First-principles data

Q: What does PW91 give for antifluorite magnesium plumbide (-1.5% axial strain in the [001] direction)?
A: The theoretical band gap Eg is 0.00 eV.

Task: estimate the DFT-HSE06 result for wurtzite indium arsenide (P6_3mc, No. 186) (+0.5% (0001) biaxial strain).
Answer: theoretical band gap Eg 0.49 eV
In the lab, InAs (wurtzite, P63mc) shows a band gap of 0.44 eV (nanostructure, 300 K, polarized photocurrent spectroscopy).

Q: What does AM05 give for Lu6AuCd (Pm-3)?
A: The theoretical band gap Eg is 0.00 eV.

Q: What does DFT-HSE06 give for As1 Br1 Na1 Y1 (R3m, No. 160) (-2% (0001) biaxial strain)?
A: The theoretical band gap Eg is 2.51 eV.

Q: What does WC give for cubic LaTiO3 (Pm-3m) (+2.4% biaxial strain in the (001) plane, other dimensions held)?
A: The theoretical band gap Eg is 0.00 eV.
When unstrained LaTiO3 (orthorhombic perovskite, Pbnm, Pnma) is measured, the band gap is 0.2 eV.

Task: estimate the WC result for N1 Ru2 (R-3m, No. 166).
Answer: theoretical band gap Eg 0.00 eV

Q: What does WC give for ε-dititanium nitride (P4_2/mnm, No. 136) (-2.4% (001) biaxial strain)?
A: The theoretical band gap Eg is 0.00 eV.

Task: estimate the DFT-HSE06 result for S6 Se1 Zn7 (Imm2, No. 44).
Answer: theoretical band gap Eg 3.01 eV

Task: estimate the DFT-PBEsol result for Br5 Cs1 I1 Pd1 Rb1 (Imm2, No. 44).
Answer: theoretical band gap Eg 0.16 eV

Q: What does PBE0 give for zinc-blende scandium nitride (F-43m, No. 216) (P = 4.5 GPa)?
A: The theoretical band gap Eg is 4.37 eV.
Experimentally, ScN (Fm-3m) at ambient pressure has a band gap of 0.9 eV.

Task: estimate the DFT-r2SCAN result for Mo1 P4 Re1 Ta2 (Pmm2, No. 25).
Answer: theoretical band gap Eg 0.00 eV

Task: estimate the r2SCAN+rVV10 result for C1 Si11 (C2, No. 5).
Answer: theoretical band gap Eg 0.50 eV